DFT-PBEsol gives Ni (space group Fm-3m) a single-crystal elastic constant C12 of 183.2 GPa, a single-crystal elastic constant C44 of 148.8 GPa, a maximum spin magnetic moment on a single atom of 0.653 Bohr magnetons, a Hill-averaged Poisson ratio of 0.296, a longitudinal sound velocity vl (polycrystalline) of 6.282 km/s and a transverse acoustic velocity vT in polycrystalline form of 3.383 km/s. In experiments on it, the C12 is 147 GPa (single crystal, bulk value, ultrasonic), the C44 is 118 GPa (fcc, single crystal, 298 K), the ordered moment is 0.6 μB (for Ni, reduced to saturation at 0 K), the Poisson's ratio is 0.31 (fcc), the longitudinal speed of sound is 6.04 km/s (polycrystal, 295 K) and the transverse speed of sound is 3 km/s (polycrystal, 295 K).
DFT-r2SCAN predicts that neodymium monosulfide (NdS) (space group Fm-3m) has a single-crystal elastic constant C12 of 66.32 GPa, a single-crystal elastic constant C44 of 28.05 GPa, a maximum spin magnetic moment on a single atom of 2.997 Bohr magnetons, a Hill-averaged Poisson ratio of 0.339, a longitudinal sound velocity vl (polycrystalline) of 5.247 km/s and a transverse acoustic velocity vT in polycrystalline form of 2.592 km/s.
DFT-PBEsol predicts that α-iron has a single-crystal elastic constant C12 of 171.8 GPa, a single-crystal elastic constant C44 of 124.8 GPa, a maximum spin magnetic moment on a single atom of 2.111 Bohr magnetons, a Hill-averaged Poisson ratio of 0.301, a longitudinal sound velocity vl (polycrystalline) of 6.474 km/s and a transverse acoustic velocity vT in polycrystalline form of 3.457 km/s. Experiment gives Fe (Im-3m) a C12 of 140 GPa (α, 298 K), a C44 of 117 GPa (bcc), an ordered moment of 2.2 μB (for Fe, polarized neutron diffraction), a Poisson's ratio of 0.28 (α, 293 K), a longitudinal speed of sound of 5.97 km/s (polycrystal, 300 K, inelastic X-ray scattering) and a transverse speed of sound of 3.24 km/s (α, 298 K).
vdW-DF-cx predicts that MnCo (space group Pm-3m) has a single-crystal elastic constant C12 of 164.1 GPa, a single-crystal elastic constant C44 of 140.9 GPa, a maximum spin magnetic moment on a single atom of 2.685 Bohr magnetons, a Hill-averaged Poisson ratio of 0.282, a longitudinal sound velocity vl (polycrystalline) of 6.542 km/s and a transverse acoustic velocity vT in polycrystalline form of 3.607 km/s.
DFT-PBEsol gives Heusler VCo2Al a single-crystal elastic constant C12 of 164.8 GPa, a single-crystal elastic constant C44 of 138.1 GPa, a maximum spin magnetic moment on a single atom of 0.873 Bohr magnetons, a Hill-averaged Poisson ratio of 0.284, a longitudinal sound velocity vl (polycrystalline) of 7.144 km/s and a transverse acoustic velocity vT in polycrystalline form of 3.925 km/s. Experimentally, it has an ordered moment of 0.92 μB (for Co).
RPBE gives Mn2PtNi (space group P4/mmm) (remark: not the ground state; doubtful: it relaxed to a cell whose proportions differ from the given one's by over 8%) a single-crystal elastic constant C12 of 68.56 GPa, a single-crystal elastic constant C13 of 134.8 GPa, a single-crystal elastic constant C33 of 181.0 GPa, a single-crystal elastic constant C44 of 105.3 GPa, a maximum spin magnetic moment on a single atom of 3.829 Bohr magnetons and a Hill-averaged Poisson ratio of 0.310.
DFT-PBEsol gives cobalt (Co) (space group Fm-3m) a single-crystal elastic constant C12 of 195.8 GPa, a single-crystal elastic constant C44 of 162.9 GPa, a maximum spin magnetic moment on a single atom of 1.631 Bohr magnetons, a Hill-averaged Poisson ratio of 0.295, a longitudinal sound velocity vl (polycrystalline) of 6.467 km/s and a transverse acoustic velocity vT in polycrystalline form of 3.488 km/s. In the lab, it shows a C12 of 160 GPa (298 K), a C44 of 92 GPa (298 K) and a Poisson's ratio of 0.337 (β (fcc), 298 K). In the lab, Co (P63/mmc) shows a longitudinal speed of sound of 5.73 km/s (polycrystal) and a transverse speed of sound of 3.04 km/s (polycrystal). In the lab, Co (cubic close-packed (fcc), nanocrystalline, Fm-3m) shows an ordered moment of 1.8 μB (film, 21.6 nm, for Co, 300 K, SQUID magnetometry).
DFT-PBEsol predicts that Heusler Co2FeGa has a single-crystal elastic constant C12 of 181.4 GPa, a single-crystal elastic constant C44 of 150.2 GPa, a maximum spin magnetic moment on a single atom of 2.729 Bohr magnetons, a Hill-averaged Poisson ratio of 0.302, a longitudinal sound velocity vl (polycrystalline) of 6.210 km/s and a transverse acoustic velocity vT in polycrystalline form of 3.307 km/s.
DFT-PBEsol gives CdFeO2 (space group P4/mmm) (with the lattice vectors of MgCdO2) a single-crystal elastic constant C12 of 138.1 GPa, a single-crystal elastic constant C13 of 139.4 GPa, a single-crystal elastic constant C33 of 224.0 GPa, a single-crystal elastic constant C44 of 40.73 GPa, a maximum spin magnetic moment on a single atom of 3.625 Bohr magnetons and a Hill-averaged Poisson ratio of 0.387.
DFT-PBE gives CsCl-type TiCo a single-crystal elastic constant C12 of 117.9 GPa, a single-crystal elastic constant C44 of 66.91 GPa, a maximum spin magnetic moment on a single atom of 0.948 Bohr magnetons, an intraband plasma frequency ωp (isotropic average) of 4.954 eV, a ρ0λ averaged over transport directions of 8.161 10⁻¹⁶ Ω m² and a Hill-averaged Poisson ratio of 0.319. In experiments on TiCo (Pm-3m), the C12 is 129 GPa (rectangular parallelepiped resonance) and the C44 is 68 GPa (rectangular parallelepiped resonance).
DFT-r2SCAN predicts that Heusler VMn2Al (space group Fm-3m) (remark: doubtful) has a single-crystal elastic constant C12 of 73.44 GPa, a single-crystal elastic constant C44 of 117.0 GPa, a maximum spin magnetic moment on a single atom of 3.289 Bohr magnetons, a Hill-averaged Poisson ratio of 0.192, a longitudinal sound velocity vl (polycrystalline) of 6.186 km/s and a transverse acoustic velocity vT in polycrystalline form of 3.821 km/s. In experiments on it, the ordered moment is 1.5 μB (L21, for Mn, 298 K, neutron powder diffraction).
DFT-PBE predicts that HfVN2 (space group P4/mmm) (remark: not the ground state) has a single-crystal elastic constant C12 of 200.7 GPa, a single-crystal elastic constant C13 of 83.64 GPa, a single-crystal elastic constant C33 of 547.6 GPa, a single-crystal elastic constant C44 of 116.2 GPa, a maximum spin magnetic moment on a single atom of 1.350 Bohr magnetons and a Hill-averaged Poisson ratio of 0.241.